Computed values

Crystal; Symmetry; Functional; Result; experiment
trigonal Br9 Cs3 Mn2 Sn1; No. 164; r2SCAN+U+rVV10; maximum spin moment within an atomic sphere 4.52 μ_B; -
cubic Ag1 Ca1 Sb1 Sr1; No. 216; r2SCAN+rVV10; "minimum calcium–silver bond distance d_min 3.33 Å; minimum strontium–silver bond distance d_min 3.33 Å; minimum strontium–antimony bond distance d_min 3.33 Å"; -
orthorhombic Sc2 Zn8 Zr1; No. 71; r²SCAN; "Drude plasma frequency 3.56 eV; Fermi velocity v_F (rms) 3.94 ×10⁵ m/s; electrical resistivity times electron MFP 16.8 ×10⁻¹⁶ Ω m²; smallest principal plasma frequency 2.87 eV; maximum Drude plasma frequency 4.04 eV; ρλ product along the best axis 13.4 ×10⁻¹⁶ Ω m²"; -
monoclinic Al1 In1 Zn1; No. 6; r²SCAN; worst-axis ρ_0λ 15.7 ×10⁻¹⁶ Ω m²; -
tetragonal ThOTe (thorium oxide telluride); No. 129; r2SCAN shifted to the HSE06 gap with spin–orbit coupling; "theoretical absorption threshold measured from the band-gap energy 0.34 eV; direct absorption onset at α = 10 μm⁻¹ 2.74 eV; coefficient of direct absorption for 589 nm light 5.7 per μm; maximum theoretical PV efficiency for a 0.5-micrometer-thick absorber (direct absorption only) 23.8 %"; -
tetragonal Cs3 F5 O1 V1; No. 107; r2SCAN+U; "number of 2p electrons per fluorine atom in filled states 5.7; mean energy of the filled fluorine 2p states measured from the valence band edge -4.02 eV"; -
rhombohedral Co1 Pt1; No. 166; r²SCAN; atomic volume 13 Å3/atom; Co1 Pt1 (P4/mmm): volume 13.34 Å³/atom (diffraction)
monoclinic CaTaF₇ (calcium heptafluorotantalate); No. 11; HSE; "theoretical E_g^dir 7.88 eV; theoretical E_g (with SOC) 7.77 eV; theoretical minimum direct band gap with spin-orbit coupling 7.85 eV"; -